formula & space group & system & theory & remark & volume [Å³/atom] & measured \\
\hline
tetragonal CdN$_{2}$Zr & I4$_{1}$/amd & uniaxial [001] strain of +1% & r2SCAN & - & 13.1 & - \\
alpha-PbO2 & Pbcn & -1.6% uniaxial strain along [001] & PET-OMAD-S (machine-learned potential) & - & 13.7 & unstrained PbO2 (Pbcn): volume 13.49 Å³/atom (diffraction) \\
tetragonal Au$_{2}$CaSn$_{7}$ & I4/mmm & uniaxial [001] strain of +0.75% & PBEsol & - & 25.6 & - \\
tetragonal GeNi$_{4}$Pd$_{4}$Si$_{3}$ & I4mm & - & r2SCAN & - & 12.8 & - \\
hexagonal BaKMo$_{6}$S$_{6}$ & P$\bar{6}$ & - & PBEsol & - & 20.0 & - \\
rhombohedral Al$_{6}$Si$_{5}$ & R$\bar{3}$c & uniaxial [0001] strain of -1% & PET-OMat-S (machine-learned potential) & - & 19.3 & - \\
Pb2STe & R3m & +1% biaxial strain in the (0001) plane & PBEsol & - & 29.6 & - \\
Na3LiB4C4 & P-6m2 & - & MS2 & - & 9.1 & - \\
tetragonal Al$_{5}$Co$_{4}$W & P4/mmm & - & PBEsol & - & 12.0 & - \\
trigonal CNb$_{2}$ & P$\bar{3}$m1 & - & SevenNet-0 (machine-learned potential) & - & 14.3 & - \\
MgAg2GeTe4 & I-42m & - & PET-OMat-S (machine-learned potential) & - & 32.8 & - \\
tetragonal CoMo$_{2}$Rh & P4/mmm & - & r2SCAN & - & 13.7 & - \\
CuBiOTe & P4/nmm & - & MACE-MPA-0 (machine-learned potential) & - & 20.0 & - \\
orthorhombic InNb$_{6}$Ti & Amm2 & - & r2SCAN & - & 18.3 & - \\
monoclinic C$_{5}$H$_{7}$N$_{3}$O$_{3}$ & P2$_{1}$/c & at a pressure of 6 GPa & rVV10 & - & 7.5 & C5H7N3O3 (P21/c) at ambient pressure: volume 9.51 Å³/atom (120 K, diffraction) \\
orthorhombic Sn$_{2}$Y & Cmcm & (001)-plane biaxial strain: +1.2% & r2SCAN & - & 26.8 & - \\
monoclinic C$_{2}$H$_{6}$Zn & P2$_{1}$/c & - & r2SCAN+rVV10 & - & 9.2 & volume 10.61 Å³/atom (150 K, diffraction) \\
tetragonal Co$_{2}$MnPdPt$_{2}$ & P4mm & - & PBEsol & - & 13.0 & - \\
orthorhombic MnOZr$_{3}$ & Cmcm & - & PBEsol & - & 15.7 & - \\
tetragonal ordered Hf$_{0.8}$Zr$_{0.2}$Mn & P4/mmm & ferromagnetic & PBEsol & - & 15.3 & - \\
Fe2Pd9Bi & I4/mmm & at 2.5 GPa & PBEsol & not the ground state & 14.8 & - \\
Bi4Sb2S9 & Cm & - & PET-OMat-S+D3(BJ) (machine-learned potential) & - & 25.0 & - \\
monoclinic CdCu$_{2}$SeSnTe$_{3}$ & Cm & - & MACE-MPA-0 (machine-learned potential) & - & 29.7 & - \\
Ag2SiSeTe2 & Cmc21 & -0.8% biaxial strain in the (100) plane & PET-OMat-S+D3(BJ) (machine-learned potential) & - & 27.5 & - \\
Rb4PtAs2 & R-3m & at 6 GPa & vdW-DF3-opt2 & - & 31.0 & - \\
rhombohedral BiO$_{6}$Sr$_{3}$ & R$\bar{3}$ & uniaxial [0001] strain of -0.5% & LDA & - & 16.0 & - \\
trigonal CMg$_{2}$NTi$_{4}$ & P$\bar{3}$m1 & - & PET-OMAD-S (machine-learned potential) & - & 14.6 & - \\
Nb2V2C3N & R-3m & - & r2SCAN & - & 10.0 & - \\
cubic H$_{4}$Si & I$\bar{4}$3m & (111)-plane biaxial strain: -2.4% & r2SCAN+D3(BJ) & doubtful: two programs disagree under rVV10 & 12.6 & - \\
rhombohedral I$_{2}$SeSr$_{2}$ & R$\bar{3}$m & - & LDA & - & 35.7 & - \\
monoclinic ClHgI & P2$_{1}$/m & - & r2SCAN+rVV10 & - & 34.6 & - \\
tetragonal LiRbS$_{2}$Zn & I$\bar{4}$m2 & - & HSE06 & - & 22.0 & - \\